SOGGA gives Ga-site Sn (next to 2 Al and 3 Ga) in tetragonal AlGa₆La in P4/mmm, No. 123 (site fraction 1/24) (remark: doubtful: it includes the strain energy of another functional's geometry) an energy of substitution of 0.5 eV.
r2SCAN+D3(BJ)-ATM gives Nb-site Hf in tetragonal Au₂Nb in I4/mmm, No. 139 (site fraction 1/9) an electronic DOS in a window of about ±0.4 eV centered on the Fermi energy of 0.613 states/eV per atom.
HSE gives Te-site Se (6-fold site) in trigonal Sn₂Sb₂STe₄ in P3̄m1, No. 164 (site fraction 1/16) (remark: doubtful: it includes the strain energy of another functional's geometry) an energy of substitution of -0.2 eV.
HSE03 gives a (100) slab of tetragonal Au₂YbSi₂ in I4/mmm, No. 139 (slab thickness = 4.3 Å) (remark: doubtful) a work function Φ of 4.2 eV.
GGA-PBEsol gives YErNi6Si4 in P6/mmm (remark: not the ground state) a magnetic moment per atom of 0.2 μB/atom.
HSE predicts that Ir-site Sb (site 3 of 4) in monoclinic barium iridium trioxide in C2/m, No. 12 (site fraction 1/6) has a net spin magnetization integrated over the cell of 2 μB and a largest single-site spin moment (m_max) of 0.756 μB.
HSE gives Ni-site Pt in orthorhombic Al₆Cu₃Ni₂Co in Cmmm, No. 65 (site fraction 1/4) an electronic DOS in a window of about ±0.4 eV centered on the Fermi energy of 0.190 states/eV per atom and a DOS spin polarization near E_F of -12.72 %.
DD-PBE0 gives a neutral Zn vacancy (site 1 of 4) in monoclinic Zn₇MgO₈ in C2, No. 5 (supercell size: 32 atoms) a net spin magnetization integrated over the cell of 2 μB and a largest single-site spin moment (m_max) of 0.556 μB.
r2SCAN+D3(BJ) predicts that orthorhombic Ga₃Sr₂ in Cmcm, No. 63 has a formation energy from the elements of -0.6 eV per atom.
PET-OMat-S (machine-learned potential) gives monoclinic Pt₄Co₃WMo in Cm, No. 8 a polycrystalline transverse sound velocity of 2.561 km s⁻¹ and a Debye temperature Θ_D from the average sound velocity of 353.9 K.
r2SCAN+D3(BJ)-ATM+SOC predicts that Mo-site vanadium in orthorhombic MoTiSi in Pnma, No. 62 (site fraction 1/8) has an electronic DOS in a window of about ±0.4 eV centered on the Fermi energy of 0.441 states/eV per atom.
PBEsol+DMFT gives Ir-site Ni (next to 2 In and 10 Ir) in tetragonal InIr₈ in I4/mmm, No. 139 (site fraction 1/24) a largest screened d-shell local moment in the paramagnetic phase of 0.148 μB and a largest instantaneous d-shell magnetic moment of 1.043 μB.
rSCAN predicts that a neutral Cd vacancy (site 4 of 4) in monoclinic Cd₂MgS₃ in Cm, No. 8 (supercell size: 36 atoms) has a net spin magnetization integrated over the cell of 2 μB and a largest single-site spin moment (m_max) of 0.234 μB.
HSE gives GaAlAs2 in Pm a calculated maximum gap around the Fermi energy of 2.030 eV and a calculated HOMO-LUMO energy gap ΔE_HL of 2.030 eV.
MACE-MPA-0 (machine-learned potential) predicts that triclinic Cu₄Pt₂Co in P1, No. 1 has a formation energy from the elements of 0.0 eV per atom.
r2SCAN+D3(BJ) predicts that Bi substituting for As in Zr3Ti3SiAs2 in P31m (1 in 6) has an energy of substitution of 2.5 eV.
DD-PBE0 predicts that trigonal GaAl₃S₄F₄ in P3m1, No. 156 has a calculated bandgap of 6.2 eV.
GGA-PBEsol gives a (101̄0) slab of hexagonal InAu in P6₃/mmc, No. 194 (slab thickness = 7.4 Å) (remark: doubtful) an electronic DOS in a window of about ±0.2 eV centered on the Fermi energy of 0.467 states/eV per atom.
GGA-PBEsol predicts that W substituting for Zr (site 1 of 2) in HfZr2TiN4 in P4mm (1 in 8) has an electronic DOS in a window of about ±0.4 eV centered on the Fermi energy of 0.363 states/eV per atom.
HSE predicts that a thin film exposing the (110) face of CuRuYLa (~7 Å thick) has an electronic DOS in a window of about ±0.2 eV centered on the Fermi energy of 0.628 states/eV per atom.
GGA-PBEsol gives neutral interstitial Te in rhombohedral ZnHgCd₄Te₆ in R3, No. 146 (24-atom cell, μ_i = μ_i(pure element)) a defect formation energy of 1.5 eV.
HSE gives rhombohedral FeLa₂LiO₆ in R3̄, No. 148 (remark: not the ground state) a calculated maximum gap around the Fermi energy of 2.454 eV, a calculated HOMO-LUMO energy gap ΔE_HL of 2.454 eV and a largest single-site spin moment (m_max) of 2.784 μB.
vdW-DF-C09 predicts that a freestanding sheet of monoclinic Sn₂TeSe₆ in C2/m, No. 12 (1 monolayer) has a formation energy from the elements of -0.2 eV per atom.
GGA-PBEsol predicts that a neutral Ag vacancy in rhombohedral Ga₄Zn₅Ag in R3̄m, No. 166 (40-atom cell, μ_i = μ_i(pure element)) has a defect formation energy of 1.0 eV.
LDA gives a neutral Y vacancy in tetragonal Ga₂Zn₆Y in P4/mmm, No. 123 (36-atom cell, μ_i = μ_i(pure element)) (remark: doubtful: it includes the strain energy of another functional's geometry) a defect formation energy of 3.4 eV.
PBEsol+DMFT predicts that a (101̄0) slab of hexagonal CoZrC in P6̄2m, No. 189 (slab thickness = 15.4 Å) has a largest screened d-shell local moment in the paramagnetic phase of 0.566 μB, a largest instantaneous d-shell magnetic moment of 1.551 μB and a m*/m_band of 1.687.
r2SCAN+SOC predicts that the (010) surface of Hg2Zn2S3Se in Cm (10.0 Å film) (remark: doubtful: it includes the strain energy of another functional's geometry) has a surface energy σ of 0.3 J m⁻².
AM05 predicts that a neutral Ga vacancy in tetragonal AlGa₂ScN₄ in P4̄m2, No. 115 (32-atom cell, μ_i = μ_i(pure element)) (remark: doubtful: it includes the strain energy of another functional's geometry) has a defect formation energy of 6.5 eV.
HSE predicts that vanadium-site Si in CsCl-type RuV (site fraction 1/16) has an electronic DOS in a window of about ±0.4 eV centered on the Fermi energy of 0.932 states/eV per atom.
Measurements on GeO2 (phase not stated) find a formation enthalpy of -2.004 eV/atom (298 K). LDA predicts that beta-quartz germanium oxide in P6₂22, No. 180 has a formation energy from the elements of -1.8 eV per atom.
HISS predicts that a (100) slab of orthorhombic Zn₃Sr in Pmmn, No. 59 (slab thickness = 4.3 Å) (remark: doubtful: it includes the strain energy of another functional's geometry) has a surface energy σ of 0.8 J m⁻².
In the lab, Zn3MgO4 (alloy, P63mc) shows a band gap of 3.83 eV (film, optical absorption). GGA-PBEsol gives a (100) slab of tetragonal Zn₃MgO₄ in I4/mmm, No. 139 (slab thickness = 6.4 Å) a calculated min. direct gap of 1.683 eV.